{"compound": "Pt6Cu2Be", "space_group": "#162", "method": "r2SCAN", "formation energy per atom [eV atom⁻¹]": -0.21}
{"compound": "K3SbO4", "space_group": "P-1", "method": "r2SCAN+rVV10", "formation energy per atom [eV atom⁻¹]": -1.79}
{"compound": "PdIn", "space_group": "#12", "method": "r2SCAN", "formation energy per atom [eV atom⁻¹]": -0.57, "measured": "PdIn (Pm-3m): formation enthalpy = -122.8 kJ/mol, or -0.6364 eV/atom (powder, 320 K, liquid-tin solution calorimetry)"}
{"compound": "Ca3SiO", "space_group": "P63/mmc", "method": "HSE06", "formation energy per atom [eV atom⁻¹]": -1.45}
{"compound": "BaIn2SiSe2S4", "space_group": "#144", "method": "HSE06+D3", "formation energy per atom [eV atom⁻¹]": -1.09}
{"compound": "PbPtTeO6", "space_group": "P-31c", "method": "r2SCAN", "formation energy per atom [eV atom⁻¹]": -1.04}
{"compound": "ordered Cd0.5Zn0.5O", "space_group": "#92", "method": "HSE06", "formation energy per atom [eV atom⁻¹]": -1.25}
{"compound": "LaNi4Ru", "space_group": "#65", "method": "r2SCAN", "formation energy per atom [eV atom⁻¹]": -0.16}
{"compound": "Ta8CoPt7Ga8", "space_group": "F-43m", "method": "r2SCAN", "formation energy per atom [eV atom⁻¹]": -0.62}
{"compound": "LiCu2Si", "space_group": "#225", "method": "r2SCAN", "formation energy per atom [eV atom⁻¹]": -0.21}
{"compound": "Sc2O3", "space_group": "Pbcn", "method": "HSE06", "formation energy per atom [eV atom⁻¹]": -3.66, "measured": "Sc2O3 (cubic, Ia-3): formation enthalpy = -1909 kJ/mol, or -3.957 eV/atom"}
{"compound": "LaPt3Au2", "space_group": "#160", "method": "r2SCAN", "formation energy per atom [eV atom⁻¹]": -0.74}
{"compound": "B2AsP", "space_group": "P3m1", "method": "r2SCAN+rVV10", "formation energy per atom [eV atom⁻¹]": -0.27}
{"compound": "Th2U2Hf5P10", "space_group": "P-1", "method": "r2SCAN", "formation energy per atom [eV atom⁻¹]": -1.40}
{"compound": "SrMg2Pt2", "space_group": "#139", "method": "r2SCAN", "formation energy per atom [eV atom⁻¹]": -0.85}
{"compound": "BiSc3Ti5O16", "space_group": "#12", "method": "r2SCAN", "formation energy per atom [eV atom⁻¹]": -3.25}
{"compound": "Co2Al5", "space_group": "P63/mmc", "method": "r2SCAN", "formation energy per atom [eV atom⁻¹]": -0.41, "measured": "formation enthalpy = -70 kcal/mol (hexagonal)"}
{"compound": "Pt8PTe7", "space_group": "Cm", "method": "r2SCAN", "formation energy per atom [eV atom⁻¹]": -0.37}
{"compound": "Ag15CuNbP15N32", "space_group": "#1", "method": "r2SCANh", "formation energy per atom [eV atom⁻¹]": -0.20}
{"compound": "cubic Dy2Ge2O7", "method": "r2SCAN", "formation energy per atom [eV atom⁻¹]": -2.87}
{"compound": "B2 ScCu", "space_group": "Pm-3m", "system": "no spin", "method": "r2SCAN", "formation energy per atom [eV atom⁻¹]": -0.27}
{"compound": "LaAc3O3(O2)3", "space_group": "#2", "system": "treated as non-magnetic", "method": "HSE06", "formation energy per atom [eV atom⁻¹]": -2.65}
{"compound": "Ag2CrO4", "space_group": "#70", "method": "r2SCAN", "formation energy per atom [eV atom⁻¹]": -1.16, "measured": "Ag2CrO4 (Pnma): formation enthalpy = -712 kJ/mol (298 K)"}
{"compound": "ZnS", "space_group": "#205", "method": "r2SCAN+rVV10", "formation energy per atom [eV atom⁻¹]": -0.84, "measured": "ZnS (cubic, F-43m): formation enthalpy = -205.2 kJ/mol, or -1.063 eV/atom (298 K)"}